Calculated properties

* tetragonal Pt₄CaSrSb₄ (P4mm, #99), ε_biax = +3% in the (001) plane: OFR2 mean in-plane stress, positive in tension 2.208 GPa
* 2H-CuScO₂ (P6₃/mmc, #194): DFT-HSE06 calculated band gap 3.72 eV; vs experiment: CuScO2 (phase not stated): band gap = 3.5 eV
* tetragonal LiNa₂SbS₄ (I4̄, #82), I4̄ site ordering, fraction of unlike pairs = 33%: MACE-MPA-0 (machine-learned potential) (remark: doubtful: it relaxed to a cell whose proportions differ from the given one's by over 8%) volume 25.0 Å³ per atom
* tetragonal Ga₅CoU (P4/mmm, #123): DFT-PBEsol density 9.250 g/cm³, mean distance to the nearest neighbour 2.584 Å, lattice constant a 4.185 Å, lattice constant c 6.618 Å, mean distance from the Co site to its 8 nearest neighbours 2.451 Å; vs experiment: density = 8.88 g/cm³ (HoGa5Co type, single crystal, X-ray density, X-ray diffraction), a = 4.236, c = 6.728 Å (HoCoGa5 type, diffraction)
* Ca2PbCl6 (P-31m), -0.75% biaxial strain in the (0001) plane: HSE06+D3 volume 29.7 Å³ per atom
* orthorhombic IrTaSi (Pnma, #62): PET-MAD-S 1.6 (machine-learned potential) shear modulus (Hill average) 102.0 GPa, Young's modulus (Hill average) 266.3 GPa, Poisson's ratio (Hill average) 0.305, longitudinal speed of sound in a polycrystal 4.885 km/s, transverse speed of sound in a polycrystal 2.589 km/s, elastic Debye temperature 352.6 K
* cubic GaRhFeZr (F4̄3m, #216): MACE-MPA-0 (machine-learned potential) shear modulus (Hill average) 64.69 GPa, Young's modulus (Hill average) 171.2 GPa, elastic constant C11 219.6 GPa, elastic constant C12 132.9 GPa, elastic constant C44 84.66 GPa, Poisson's ratio (Hill average) 0.324
* rhombohedral Sn₆InCu (R3̄, #148), -1.2% [11̄00] uniaxial strain: DFT-r2SCAN lattice constant c 15.24 Å, density 7.130 g/cm³, mean distance to the nearest neighbour 2.705 Å, shortest distance from Cu to its first shell of neighbours 2.652 Å, longest distance from Cu to its first shell of neighbours 2.670 Å, mean transverse strain 0.612 %
* monoclinic Y₃AsS₃ (Cm, #8), with the lattice vectors of In₃AsS₃: DFT-HSE06 mean distance to the nearest neighbour 2.532 Å, mean distance from the Y site to its 4 nearest neighbours 2.604 Å
* tetragonal Al₄Fe₅Mn (P4/mmm, #123): DFT-PBEsol (remark: doubtful) magnetic moment 0.15 μB per atom
* orthorhombic CdZn₅GeO₈ (Immm, #71): MACE-MPA-0 (machine-learned potential) bulk modulus 141 GPa
* Ti4NiAg (P4/mmm), -1% biaxial strain in the (110) plane: DFT-HSE06 volume 15.6 Å³ per atom
* trigonal NiMnS₂O₈ (P3̄m1, #164): rev-vdW-DF2+U+SOC largest spin moment on one atom 4.686 μB, largest orbital moment on one atom, in size 0.192 μB
* tetragonal Ga₃Zn₄AgY₂ (P4̄m2, #115): DFT-HSE06 elastic constant C33 133.6 GPa, elastic constant C44 44.25 GPa, Poisson's ratio (Hill average) 0.273, longitudinal speed of sound in a polycrystal 4.529 km/s, transverse speed of sound in a polycrystal 2.529 km/s, elastic Debye temperature 315.9 K
* Ca2TiSnO6 (Fm-3m): r²SCAN+rVV10 (remark: doubtful) hole mass (harmonic mean over directions) 1.106 m_e
* hexagonal In₃Ni₃Pd₂ (P6̄2m, #189): MACE-MPA-0 (machine-learned potential) formation energy -0.14 eV per atom
* GeF4 (C2/c): r²SCAN+D3(BJ) density 3.541 g/cm³, mean distance to the nearest neighbour 1.691 Å, β of the conventional cell 116.9 °, mean distance from the Ge site to its 4 nearest neighbours 1.691 Å; vs experiment: GeF4 (phase not stated): density = 3.148 g/cm³ (78 K)
* tetragonal Cu₄CdO₅ (I4/mmm, #139): DFT-r2SCAN calculated band gap 0.00 eV
* rhombohedral Zn₄HgCd₃Te₈ (R3m, #160): DFT-HSE06 calculated band gap 1.20 eV
* tetragonal Sr₅Se₄Te (I4/m, #87): SOGGA hole mass (harmonic mean over directions) 0.380 m_e, shear modulus (Hill average) 27.35 GPa, Young's modulus (Hill average) 67.80 GPa, elastic constant C11 94.69 GPa, elastic constant C12 22.91 GPa
* Zr2NiSbP (P63/mmc), +1.2% biaxial strain in the (0001) plane: PBEsol+DMFT largest lasting moment of a d shell in the paramagnet 0.028 μB, largest instantaneous moment of a d shell 0.985 μB, mass enhancement of the quasiparticles 1.035
* W3MoO12 (I4mm), at 12 GPa: DFT-HSE06 change in volume -6.239 %
* orthorhombic Al₄Ni₂CoPt (Amm2, #38): DFT-HSE06 magnetic moment 0.21 μB per atom
* C6H2Cl2O4 (P21/c), +1% biaxial strain in the (001) plane: DD-r²SCANH calculated band gap 3.40 eV
* monoclinic NiCoSi₂ (P2₁, #4): DFT-PBEsol volume 10.8 Å³ per atom
* Mg2Hg3ZnS6 (P3m1): WC calculated smallest direct gap 0.403 eV
* monoclinic Al₂Pd₅ (C2/c, #15): MGGAC density of states within about 0.4 eV of the Fermi level 0.364 states/eV per atom
* Ga4As3Bi (P-43m), +4.5% shear strain between [001] and [110]: DFT-PBEsol (remark: doubtful: the k-mesh, or the interpolation on it, may be too coarse) shortest distance from Bi to its first shell of neighbours 2.629 Å, longest distance from Bi to its first shell of neighbours 2.668 Å
* double perovskite MoMgBa₂O₆: DFT-HSE06 calculated band gap 3.57 eV; vs experiment: band gap = 2.7 eV (powder, diffuse reflectance)
* Ba2CoB2O6 (R-3m), +3.6% biaxial strain in the (0001) plane: mBEEF (remark: doubtful: the average over energy may be far from the value at the Fermi level itself, and can even change the other way) density of states within about 0.4 eV of the Fermi level 0.253 states/eV per atom
* orthorhombic PdHf₂C (Cmcm, #63): SevenNet-l3i5 (machine-learned potential) volume 15.6 Å³ per atom
* tetragonal manganese mononitride (I4/mmm, #139), (001) in-plane biaxial strain of +2%, no out-of-plane cell relaxation: TM density of states within about 0.4 eV of the Fermi level 0.374 states/eV per atom, largest spin moment on one atom 3.333 μB, energy relative to the unstrained cell 8.131 meV/atom, mean in-plane stress, positive in tension 7.759 GPa; vs experiment: unstrained MnN (theta-MnN, tetragonally distorted NaCl type, I4/mmm): ordered moment = 3.3 μB (for Mn, 300 K, neutron powder diffraction)